DFT results

[AFQMC on the volume (with the RPA's size correction)] Cd1 Li1 O2 Rb1 in No. 12: AFQMC bulk modulus = 55.2 GPa, AFQMC equilibrium volume = 16.13 Å³/atom, ΔV/V (AFQMC − DFT) = -0.6 %
[AFQMC on the volume (with the RPA's size correction)] MgScAlO4 in R3m: AFQMC bulk modulus = 172.1 GPa, AFQMC equilibrium volume = 10.77 Å³/atom, ΔV/V (AFQMC − DFT) = 0.2 %; vs expt.: MgScAlO4 (rhombohedral YbFe2O4-type layered, R-3m): bulk modulus 143 GPa (300 K, high-pressure synchrotron powder XRD)